Computed values

A V_B^0 center in kotoite-type Mg3B2O6 (supercell size: 44 atoms, reference: pure elements) was studied in PET-OMat-S (machine-learned potential), where its defect formation energy equals 10.1 eV.
Within PBE, a (11-20)-oriented AlTaTiC surface (P-3m1) (t_film = 4.6 Å) is found to have a work function of 3.8 eV.
Within PBEsol, a (100)-oriented WAlGaO6 surface (P-42_1m) (t_film = 6.9 Å) is found to have an electron affinity of 5.8 eV.
Within LAK, the (11-20) surface of AlBN2 (P3m1) (4.3 Å film) (remark: doubtful: it includes the strain energy of another functional's geometry) is found to have a surface energy of 1.5 J/m².
Sn2MgGeO4 (Pm) was studied in rVV10, where its mean spacing of the layers equals 4.787 Å.
Within PET-OMat-S (machine-learned potential), cubic sodium bismuthide is found to have a volume of 29 Å³ per atom.
Within PBEsol, a nanosheet of SnMgGe2O4 (remark: doubtful) is found to have an ionization potential of 5.2 eV.
Within HSE06, a (11-20)-oriented Zn2SSe surface (P3m1) (t_film = 3.9 Å) is found to have an electron affinity of 2.9 eV.
Within r2SCAN, a V_S^0 center (site 1 of 2) in SnMg2S3 (Immm) (supercell size: 30 atoms, reference: pure elements) is found to have a defect formation energy of 3.1 eV.
The (010) surface of CoAgCu3 (Imm2) (3.7 Å film) was studied in PET-OMat-S (machine-learned potential), where its surface energy equals 1.5 J/m².
A (0001) film of Co (about 8 Å thick, with Pd for the outermost Co) was studied in PBE, where its net moment equals 0.9 μB per atom.
Within r2SCAN+D4, Al6GaP5As2 (R3m) is found to have a calculated widest gap near the Fermi level of 1.604 eV and a calculated gap between filled and empty levels of 1.604 eV.
Within MACE-MPA-0 (machine-learned potential), Ge7Si3 (R3m) is found to have a bulk modulus of 77 GPa.
Within PBEsol, a (110)-oriented elpasolite-type InAgCs2F6 surface (t_film = 6.4 Å) is found to have an ionization potential of 6.3 eV.
Within SevenNet-0 (machine-learned potential), ferroelectric LiTaO3 (R3c) is found to have a volume of 11 Å³ per atom. In experiments on LiTaO3 (R3c), the volume is 10.56 Å³/atom (diffraction).
A neutral Ba vacancy in BaAg2As2 (I4/mmm) (25-atom cell, from the pure elements) was studied in PET-OMAD-S (machine-learned potential), where its defect formation energy equals 3.5 eV.
Within MACE-MPA-0 (machine-learned potential), YTiGe (P4/nmm) is found to have an energy of formation of -0.7 eV per atom.
Within PBE, the (100) surface of FeNiB2 (Pmn21) (7.7 Å film) (remark: doubtful) is found to have a work function of 5.1 eV.
Zr substituting for Hf (site 1 of 2) in Hf2VN3 (P-3m1) (25% Zr) was studied in PBEsol, where its density of states within about 0.4 eV of the Fermi level equals 0.515 states/eV per atom.
Within PBEsol, CsRbSnI2Br4 (I-4m2) is found to have a highest zone-centre vibration of the computed cell of 201.2 cm⁻¹ and an energy of mixing from CsRbSnI6 and CsRbSnBr6 in the F-43m structure of 6.709 meV/atom.
Ge3Sn3N8 (P-6) was studied in LDA (remark: doubtful), where its hole mass (harmonic mean over directions) equals 2.901 m_e.
a (100)-oriented MoHfN2 surface (Pnnm) (t_film = 10.1 Å) was studied in PBEsol, where its work function equals 4.1 eV.
Within r2SCAN, a (010)-oriented SnPb4S5 surface (Immm) (t_film = 8.7 Å) is found to have a calculated smallest direct gap of 1.015 eV.
Within PBE+D3(BJ), GeSSe (P2/m) is found to have a mean spacing of the layers of 5.878 Å.
A v_V^0 center in tetragonal zircon bismuth vanadate (I4_1/amd) (supercell of 36 atoms) was studied in PBE, where its mean outward shift of the defect site's first shell of neighbours equals 0.352 Å and its largest shift of a host atom equals 0.570 Å.
Within r2SCAN+D3(BJ)-ATM, a (110)-oriented tetragonal silver indium selenide surface (t_film = 6.4 Å) is found to have an ionization potential of 5.9 eV.
A Se_Ta^0 center in TaWSe4 (P-6m2) (supercell size: 24 atoms, reference: pure elements) was studied in LDA (remark: doubtful: it includes the strain energy of another functional's geometry), where its defect formation energy equals 3.7 eV.
Within PBE, YbBaPBr (R3m) is found to have a static permittivity of 15.
Within PBE, a (11-20)-oriented HfAl2PbO6 surface (P-3m1) (t_film = 3.5 Å) is found to have a calculated smallest direct gap of 2.670 eV.
CoCO3 (R-3c) was studied in vdW-DF-C09, where its largest spin moment on one atom equals 2.544 μB.
a (11-20)-oriented Ni2SbTe2 surface (P6_3/mmc) (t_film = 5.8 Å) was studied in PBEsol, where its work function equals 4.8 eV.
Within PBE, a (100)-oriented IrSbTe surface (Pca2_1) (t_film = 12.8 Å) (remark: doubtful: it includes the strain energy of another functional's geometry) is found to have a surface energy of 1.1 J/m².